| compound | symmetry | system | functional | calculated Eg (direct) [eV] | experiment |
|---|---|---|---|---|---|
| rock-salt sodium bromide | - | - | PBE | 4.082 | band gap 7.1 eV |
| Sn₂SeTe | R3̄m | (112̄0) face, t_film = 4.3 Å | revTPSS | 1.220 | - |
| SnSSe | Cm | - | PBE+D3(BJ) | 0.919 | - |
| B1 silver(I) chloride | - | (110) face, t_film = 11.9 Å | HSE06 | 2.566 | bulk AgCl (Fm-3m): smallest direct gap 5.15 eV (single crystal, direct transition at zone centre) |
| rock-salt calcium selenide | - | (001) face, t_film = 5.9 Å | PBE+D3 | 2.598 | bulk CaSe (Fm-3m): smallest direct gap 4.9 eV (at an unstated temperature) |
| Zn₂STe | P3m1 | - | HSE06@PBE | 1.137 | - |
| CdZnTe₂ | P3m1 | (112̄0) face, t_film = 4.4 Å | PBE0@PBE | 3.899 | - |
| CdHgSSe | R3m | (112̄0) face, t_film = 6.4 Å | HSE03 | 1.782 | - |
| Ge₂PBr | Pmn2₁ | - | HSE06@PBE | 1.704 | - |
| dicesium trisulfide | Cmc2₁ | (100) face, t_film = 7.8 Å | vdW-DF-C09 | 1.776 | - |
| GeSiN2O | P21 | - | PBE | 3.873 | - |
| orthorhombic ZnGeN2 | Pna21 | (100) surface, 8.3 Å film | HSE06@PBE | 2.271 | bulk ZnGeN2 (Pna21): band gap 3.2 eV |